Calculated properties

[r2SCAN] IrPdZnGa in F-43m: nearest neighbours (Ir–Ga) = 2.62 Å, nearest neighbours (Ir–Zn) = 2.62 Å, nearest neighbours (Pd–Zn) = 2.62 Å
[r2SCAN] AgRhS2 in P3m1: hole mass (in the ab plane) = 1.2 m_e, hole mass (along c) = 1.5 m_e
[r2SCAN+rVV10] Na3NdEr2Te6 in C2/m: nearest neighbours (Er–Te) = 3.06 Å, nearest neighbours (Na–Te) = 3.15 Å, nearest neighbours (Nd–Te) = 3.15 Å
[r2SCAN] Al4CON2 in I-42m: electron density of states mass = 0.41 m_e, effective density of conduction states at 300 K = 6.6e+18 per cm³, distance to the next conduction band = 0.61 eV, hole mass = 1.0 m_e, hole density of states mass = 2.4 m_e, effective density of valence states at 300 K = 9.1e+19 per cm³
[r2SCAN shifted to the HSE06 gap] Ba2(OH)2BrCl in P3m1: onset of direct absorption at 1 per μm = 5.92 eV, calculated onset above band gap = 0.04 eV, onset of direct absorption at 10 per μm = 6.67 eV, direct absorption at 589 nm = 0.00 per μm, efficiency of an ideal solar cell 0.5 μm thick by direct absorption = 0.0 %
[r2SCAN+U] LiMn3(PO4)3 in C2/c: mean Bader charge (Li) = 0.93 e, mean Bader charge (Mn) = 1.83 e, mean Bader charge (P) = 3.88 e, mean Bader charge (O) = -1.50 e
[r2SCAN shifted to the HSE06 gap] KIn3Cr2O8(OH)6 in R-3m: refractive index at long wavelengths = 1.86, electronic permittivity = 3.47, refractive index at 589 nm = 1.92, birefringence at long wavelengths = 0.037, birefringence at 589 nm = 0.042, Abbe number = 20
[r2SCAN] rocksalt caesium fluoride: bulk modulus = 26 GPa; vs experimental value: bulk modulus 25 GPa (295 K, average of room-temperature measurements in Landolt-Börnstein)
[r2SCAN] MgMn2RuC in P4/mmm: states at the Fermi level per eV per atom of its element (Mn 3d) = 0.30, states at the Fermi level per eV per atom of its element (Ru 4d) = 0.57, states at the Fermi level per eV per atom of its element (C 2p) = 0.11
[r2SCAN] LiLu2IrO6 in P21/c: nearest neighbours (Ir–O) = 1.93 Å, nearest neighbours (Li–O) = 2.04 Å, nearest neighbours (Lu–O) = 2.17 Å
[r2SCAN] Pd4PtBi2 in C2/m: nearest neighbours (Pd–Bi) = 2.77 Å, nearest neighbours (Pd–Pd) = 2.80 Å, nearest neighbours (Pt–Bi) = 2.88 Å
[r2SCAN+rVV10] Sr2SiSe2S2 in P21/m: mean Bader charge (Sr) = 1.56 e, mean Bader charge (Si) = 2.50 e, mean Bader charge (Se) = -1.35 e, mean Bader charge (S) = -1.45 e
[r2SCAN] NaCaFeH6 in F-43m: mean electron effective mass = 3.10 m_e
[r2SCAN] Cu2ZnZrS4 in I-42m: mean Bader charge (Cu) = 0.55 e, mean Bader charge (Zn) = 0.96 e, mean Bader charge (Zr) = 2.07 e, mean Bader charge (S) = -1.03 e
[HSE06] Gd3Bi5O12 in I-43m: calculated band gap = 3.9 eV
[r2SCAN] Mn3Rh4Sn in I4/mmm: electrons per atom (filled shells, Mn 3d) = 5.5, band centre from the Fermi level (filled shells, Mn 3d) = -2.55 eV, electrons per atom (filled shells, Rh 4d) = 8.5, band centre from the Fermi level (filled shells, Rh 4d) = -2.39 eV, electrons per atom (filled shells, Sn 5s) = 1.3, band centre from the Fermi level (filled shells, Sn 5s) = -8.41 eV
[r2SCAN] Mg6CuZn in I4/mmm: volume = 19 Å³/atom
[r2SCAN] MgZr3PdPt2In2 in Amm2: elastic constant (C11) = 153 GPa, elastic constant (C12) = 110 GPa, elastic constant (C13) = 125 GPa, elastic constant (C22) = 210 GPa, elastic constant (C23) = 88.0 GPa, elastic constant (C33) = 219 GPa
[r2SCAN+U] BiCdFeO4 in Cmcm: formation energy = -1.4 eV/atom
[r2SCAN] SrAuZn2Ge in I4mm: shear modulus = 34.7 GPa, Young's modulus = 89.7 GPa, Poisson ratio = 0.29, density = 7.91 g/cm³, hydrostatic bulk modulus = 72.3 GPa, universal anisotropy index = 0.35
[r2SCAN+U] MgCo2(PO4)2 in C2/c: magnetisation = 0.24 T
[r2SCAN+rVV10 shifted to the HSE06 gap] Fr2YbCl4 in I4/mmm: refractive index at 589 nm (across c) = 1.71, refractive index at 589 nm (along c) = 1.70
[r2SCAN] Sc3As2Se in Immm: absorption of a small sphere in water (400 to 700 nm) = 11 μm²/μm³, absorption of a small sphere in water (700 to 1350 nm) = 12 μm²/μm³
[r2SCAN] Zr4RuCu in Cmmm: nearest neighbours (Zr–Cu) = 2.83 Å, nearest neighbours (Zr–Ru) = 2.83 Å
[r2SCAN] Na3Y3NpS8 in R-3m: energy above hull = 14 meV/atom, cohesive energy = 4.99 eV/atom, density = 3.77 g/cm³, formation energy with spin-orbit coupling = -2.079 eV/atom
[HSE06] PrDyO2(OH)2 in Pm (remark: 4f levels left out): calculated least direct gap = 5.47 eV
[r2SCAN] A15 triniobium aluminide: shear modulus = 31.8 GPa, Young's modulus = 89.8 GPa, Poisson ratio = 0.41, density = 7.29 g/cm³, hydrostatic bulk modulus = 168 GPa, universal anisotropy index = 2.5; vs experimental value: density 7.2 g/cm³, bulk modulus 177 GPa (powder)
[r2SCAN] Sc4Pt3Sn in R-3m: bulk modulus = 127 GPa
[r2SCAN] Ca6Ni2In in Immm: states at the Fermi level = 0.57 per eV per atom
[r2SCAN+rVV10] Y8P3Te3S in R-3m: colour CIELAB (L*) = 60, colour CIELAB (a*) = 2, colour CIELAB (b*) = -1, colour CIELAB (C*) = 2
[r2SCAN] WGe2 (tungsten digermanide) in Pnma: elastic constant (C11) = 321 GPa, elastic constant (C12) = 104 GPa, elastic constant (C13) = 98.5 GPa, elastic constant (C22) = 318 GPa, elastic constant (C23) = 111 GPa, elastic constant (C33) = 408 GPa
[r2SCAN] NiMn2Se4 in C2/m: field gradient Vzz (Ni) = -0.88 ×10²¹ V/m², field gradient's asymmetry (Ni) = 0.49, quadrupole coupling size (Ni) = 3.45 MHz, highest NQR line (Ni) = 1.79 MHz, field gradient Vzz (Mn) = -0.26 ×10²¹ V/m², field gradient's asymmetry (Mn) = 0.59